DFT results

MgGeO3 (P4mm), at 1 GPa by GW (G0W0 from LDA) -> theoretical E_gap 3.62 eV [measured: MgGeO3 (Pbca) at ambient pressure: optical gap = 5.68 eV (polycrystal, 295 K, diffuse reflectance)]
Mg3NH3 (Pm-3m) by GLLB-SC -> hole eff. mass (directional harmonic avg.) 1.272 m_0
BaSrHf2O6 (P4/mmm) by GGA-PBEsol -> theoretical E_gap 3.64 eV
LuScAuGa (F-43m) by PET-OMat-S (machine-learned potential) -> V/N 20.8 Å^3/atom
PdCoSe2 (R-3m), biaxially strained by -1.2% in the (0001) plane by GGA-PBEsol -> mean density of states in a window of roughly ±0.2 eV centred on E_F 0.833 states/eV per atom, mean Fermi speed 2.541 10⁵ m/s, strain energy per atom 1.733 meV/atom, average in-plane stress (tensile positive) -1.359 GPa
ordered TaTe1.5Se0.5 (P3m1) by PBE+D3(BJ) -> V/N 24.2 Å^3/atom
ordered GeS0.4Se0.6 (C2/m) by GGA-PBEsol -> E_f -0.25 eV atom⁻¹
GaAlPSb (Pmm2) by GGA-PBE -> theoretical E_gap 0.30 eV
NbSiC2 (R3m) by vdW-DF (remark: doubtful: it includes the strain energy of another functional's geometry) -> E_f 0.05 eV atom⁻¹
Ta3TiC4 (Cmmm) by MS2 -> E_f -0.70 eV atom⁻¹
ordered In0.5Ga0.5As (R-3m), biaxially strained by -1.6% in the (0001) plane by GGA-PBE -> mean density of states in a window of roughly ±0.2 eV centred on E_F 0.570 states/eV per atom, mean Fermi speed 7.455 10⁵ m/s, strain energy per atom 2.384 meV/atom, average in-plane stress (tensile positive) -1.090 GPa
Sn3SSe5, 2D sheet by GGA-PBEsol (remark: doubtful) -> E_vac − E_CBM 5.20 eV
Si2N2O (Cmc2_1), biaxially strained by -1.6% in the (001) plane by HSE06 -> theoretical E_gap 6.79 eV
FeSi-type RuGe, biaxially strained by -2% in the (111) plane by GGA-PBEsol (remark: doubtful: the gap is so narrow that the bands may be crossed or inverted) -> theoretical minimum direct band gap 0.196 eV [measured: unstrained RuGe (B20 cubic, P213): band gap = 0.15 eV (ceramic, electrical resistivity)]
δ-Al3Ni2 by WC -> mean density of states in a window of roughly ±0.2 eV centred on E_F 0.263 states/eV per atom
RbFeH4 (P4/mmm) by GGA-PBEsol (remark: not the ground state) -> magnetic moment 0.00 Bohr magnetons per atom